Computed values

skippenite (Bi2Se2Te) (R-3m) / HSE06@PBE / theoretical smallest direct gap 0.992 eV [measured: Bi2Se2Te (alloy, R-3m): band gap = 0.25 eV (ARPES at 10-80 K)]
ordered Si0.125Ge0.875 (P3m1, #156) / HSE03 / theoretical smallest direct gap 0.566 eV
TiSi2O6 (C2, #5) / DFT (PBE) / theoretical smallest direct gap 4.196 eV
diaspore-type HGaO2 / r2SCAN meta-GGA / theoretical smallest direct gap 4.381 eV [measured: HGaO2 (α, orthorhombic, Pnma): optical gap = 5.27 eV (direct allowed, sol-gel film on quartz annealed at 300 C, UV-VIS absorption)]